[PBEsol ΔSCF on r2SCAN+rVV10 geometries] β-Si₃N₄(0001) surface with 6.0 NH₂ and 6.0 NH groups per nm², C atom (in C6H18N3Ti; bonded to 3 H and N; one of 6 alike) of the adsorbed product of the step N-H* + Ti(NMe2)4 → N-Ti(NMe2)3* + HNMe2, coverage 0.67 × 10¹⁴ cm⁻² (remark: not checked against measurements; the product may have lower forms): C 1s XPS chemical shift vs. C bonded to 3 H and N in gas-phase Ti[N(CH3)2]4 = -0.96 eV
[r2SCAN + T-matrix and Boltzmann transport] zinc-blende Ge₀.₅Si₀.₅, boron-on-germanium substitution, ordered cell, defect charge -1, defect density 1e20 cm⁻³, scattering by free carriers not included (remark: this method missed its lab check on dopants that give free carriers; the real, disordered material conducts heat much less well): lattice thermal conductivity κL at 300 K in the mass-only approximation for defect scattering = 83.8 W/(m·K), LTC at 300 K with the defect modelled solely by changes in interatomic force constants = 100 W/(m·K)
[r2SCAN+rVV10] interstitial N at the coincidence interface of C54 TiSi2(001) with two sheets of graphene, one solute atom per 0.59 nm², matched at 1:4 surface cells, rotated by 0.1°, graphene strained by -2.8% and -3.4%, with a the shortest axis and c the longest (remark: not checked against measurements; an idealized interface, with no sites tried inside the graphene; may not be fully relaxed): free-surface segregation energy from an interstitial site in bulk TiSi₂ (negative if bound), solute on the TiSi₂ fracture surface = -2.29 eV
[PBEsol] NiAl(110) surface in Pm-3m, no. 221, assuming the surface does not reconstruct (remark: not checked against measurements): work function φ = 4.83 eV; vs measured: work function = 4.81 eV (CsCl structure (B2), (110) face, photoemission low-energy cutoff)
[optB88-vdW//rev-vdW-DF2] CH3CH2CH2N(CH3)CH3 adsorbed on Ni/Si-terminated NiSi(111) (remark: the same calculation in rev-vdW-DF2 missed its lab check): adsorption energy (negative values indicate binding) = -1.52 eV, formation energy w.r.t. CH₄(g) + NH₃(g) + H₂(g) = 2.31 eV
[harmonic transition-state theory on optB88-vdW//rev-vdW-DF2] the reaction Co(iPr-amd)2* → Co(CH3CH(CH2)NC(CH3)NCH(CH3)CH3)(iPr-amd)* + H* on Co/Si-terminated CoSi(100), iPr-amd: N,N'-diisopropylacetamidinate (remark: the same calculation in rev-vdW-DF2 missed its lab check on barriers; close to its periodic image, so may depend on the cell's size; the barrier may be too low, as DFT didn't follow the whole path): log10 of the forward rate constant in s⁻¹ at 200 °C = 6.7, log10 of the forward rate constant in s⁻¹ at 300 °C = 7.6, log10 of the forward rate constant in s⁻¹ at 400 °C = 8.3
[PBEsol on rescaled r2SCAN geometries] TaAs in I41md, free-standing 0.67 nm thick (112) film, 6 atomic layers, unlike faces with the top one Ta-terminated, 300 K, current along [11-1] (remark: not checked against measurements; functionals differ widely on its moments; very sensitive to the Fermi level): ballistic conductance per unit width at E − EF = -0.2 eV = 2.81 G₀/nm, ballistic conductance per unit width at E − EF = -0.1 eV = 2.39 G₀/nm, ballistic conductance per unit width at E − EF = +0.1 eV = 3.90 G₀/nm, ballistic conductance per unit width at E − EF = +0.2 eV = 2.80 G₀/nm
[transition-state theory on rev-vdW-DF2//r2SCAN+rVV10] bare Mo(110), reaction [C6H5N]H* + ZnEt2 → [C6H5N]ZnEt* + C2H6 (ZnEt2 = diethylzinc) at a full inhibitor layer of aniline (bound by aniline → C6H6N* + ½ H2; 2.6 per nm²), 1.54 nm² cell, gas at 10 Pa (remark: not checked against measurements; its electronic state is in doubt; with estimated vibrations): Arrhenius activation energy of the surface reaction starting from the adsorbed state at 250 °C = 1.36 eV, log10 of the rate constant from the adsorbed state in s⁻¹ at 250 °C = 0.1, common logarithm of the rate coefficient for the reverse process (per second) at 250 °C = -6.5, Arrhenius desorption energy E_des of the gaseous product, T = 250 °C = 0.27 eV, log10 k in s⁻¹ for the product desorption step at 250 °C = 10.9